DFT results

1. H2MoO3Cl2 [Pmn21], W_Mo center, 1 out of 4: GW (G0W0 from r2SCAN) calculated widest gap near the Fermi level 4.167 eV, calculated gap between filled and empty levels 4.167 eV
2. Ag2HgGeSTe3 [Cm]: evGW0@r2SCAN calculated widest gap near the Fermi level 0.608 eV, calculated gap between filled and empty levels 0.608 eV
3. Hf4ZrS9Se [P3m1], neutral Hf vacancy (site 2 of 4), 60-atom cell: DFT (r2SCAN) (remark: doubtful: the cell, or its vacuum, may be too small for this result) calculated widest gap near the Fermi level 0.996 eV, calculated gap between filled and empty levels 0.996 eV
4. ordered Sc0.875Al0.125N [P2/m], neutral V_Sc center (site 1 of 5), 32-site supercell: hybrid DFT (HSE06) calculated widest gap near the Fermi level 0.959 eV, calculated gap between filled and empty levels 0.000 eV
5. Li2PdTeO6 [R3], neutral O vacancy (site 1 of 2), 40-atom cell: AK13 calculated widest gap near the Fermi level 1.328 eV, calculated gap between filled and empty levels 1.328 eV
6. ordered Mg0.5Cd0.5Se0.75Te0.25 [Cm], neutral Cd_i center, 32-site supercell: DFT-PBEsol calculated widest gap near the Fermi level 0.649 eV, calculated gap between filled and empty levels 0.519 eV
7. kieserite-type H2MnSeO5, Fe_Mn center, 1 out of 4: hybrid DFT (HSE06) (remark: not the ground state) calculated widest gap near the Fermi level 3.027 eV, calculated gap between filled and empty levels 3.027 eV, net spin moment of the cell 19 μB, largest spin moment on one atom 4.425 μB
8. AgCNS [Pnnm]: MS1 calculated widest gap near the Fermi level 2.508 eV, calculated gap between filled and empty levels 2.508 eV; vs lab value: AgCNS (C2/c): band gap = 3.4 eV (powder, nanostructure, diffuse reflectance)
9. ordered Mg0.25Cd0.5Zn0.25Te [Pmm2]: GAM calculated widest gap near the Fermi level 1.250 eV, calculated gap between filled and empty levels 1.250 eV
10. gamma-InSe [R3m], Mg_Se center (site 2 of 2), 1 out of 14: HSE06+D3(BJ) calculated widest gap near the Fermi level 0.625 eV, calculated gap between filled and empty levels 0.000 eV; vs lab value: undoped InSe (rhombohedral, R3m): band gap = 1.32 eV (indirect)
11. Sr3Lu4O9 [R3], neutral V_Lu center (site 4 of 4), 32-site supercell: hybrid DFT (HSE06) calculated widest gap near the Fermi level 4.220 eV, calculated gap between filled and empty levels 0.062 eV, net spin moment of the cell 3 μB, largest spin moment on one atom 0.557 μB
12. Cs2Li3GaO4 [Ibam], Se_O center, 1 out of 16: CAM-B3LYP calculated widest gap near the Fermi level 7.758 eV, calculated gap between filled and empty levels 7.758 eV
13. Ca4SnTe5 [I4/mmm], Sr substituting for Ca (site 1 of 2), 12.5% Sr: DD-r2SCANH calculated widest gap near the Fermi level 1.253 eV, calculated gap between filled and empty levels 1.253 eV
14. Mg3InAlO6 [R3m], Cl_O center (site 3 of 6), 1 out of 18: DFT (r2SCAN) calculated widest gap near the Fermi level 2.671 eV, calculated gap between filled and empty levels 0.000 eV
15. CsPdO6I [P312], neutral V_O center, 27-site supercell: HISS calculated widest gap near the Fermi level 1.780 eV, calculated gap between filled and empty levels 1.780 eV
16. Sr3Al3Ge2SbO14 [P321], Na substituting for Sr, 1 in 6: hybrid DFT (HSE06) (remark: doubtful: the run may have ended in a false, metastable or unconverged electronic or spin state) calculated widest gap near the Fermi level 5.027 eV, calculated gap between filled and empty levels 0.000 eV, largest spin moment on one atom 0.164 μB
17. ordered ZnS0.5Se0.5 [Pmc21], neutral V_Se center (site 2 of 2), 32-site supercell: PBEsol+D3(BJ) calculated widest gap near the Fermi level 1.648 eV, calculated gap between filled and empty levels 1.648 eV
18. K2CdGeO4 [I-4], In substituting for Ge, 1 in 4: hybrid DFT (HSE06) calculated widest gap near the Fermi level 2.800 eV, calculated gap between filled and empty levels 0.703 eV, net spin moment of the cell 1 μB, largest spin moment on one atom 0.216 μB
19. cotunnite HfO2, Ca_Hf center, 1 out of 16: RS-DDH (remark: doubtful: the run may have ended in a false, metastable or unconverged electronic or spin state) calculated widest gap near the Fermi level 4.044 eV, calculated gap between filled and empty levels 0.000 eV, largest spin moment on one atom 0.637 μB; vs lab value: undoped HfO2 (monoclinic, P21/c): band gap = 5.7 eV
20. CsCu3S2 [P-3m1], Cl substituting for S, 1 in 12: hybrid DFT (HSE06) calculated widest gap near the Fermi level 1.178 eV, calculated gap between filled and empty levels 1.109 eV, net spin moment of the cell 1 μB, largest spin moment on one atom 0.135 μB
21. In3AsS3 [P1], Sn substituting for As, 1 in 4: RS-DDH (remark: doubtful: a missing or small moment may come from starting with too little spin, or none) calculated widest gap near the Fermi level 0.620 eV, calculated gap between filled and empty levels 0.000 eV, net spin moment of the cell 0.000 μB, largest spin moment on one atom 0.000 μB
22. BaNiO3 [P63mc]: B3PW91 calculated widest gap near the Fermi level 3.315 eV, calculated gap between filled and empty levels 3.315 eV
23. stannite-type Cu2ZnGeS4, vanadium-on-Zn substitution, 1 out of 4: r2SCANh (remark: doubtful: the moment doesn't fit the electron count, so bands are partly filled on this k-mesh) calculated widest gap near the Fermi level 0.436 eV, calculated gap between filled and empty levels 0.000 eV, net spin moment of the cell 1.25 μB, largest spin moment on one atom 1.613 μB; vs lab value: undoped Cu2ZnGeS4 (stannite, I-42m): band gap = 2.25 eV (300 K, direct)
24. Li2CuAsS4 [I-42m]: DFT-PBEsol calculated widest gap near the Fermi level 0.861 eV, calculated gap between filled and empty levels 0.861 eV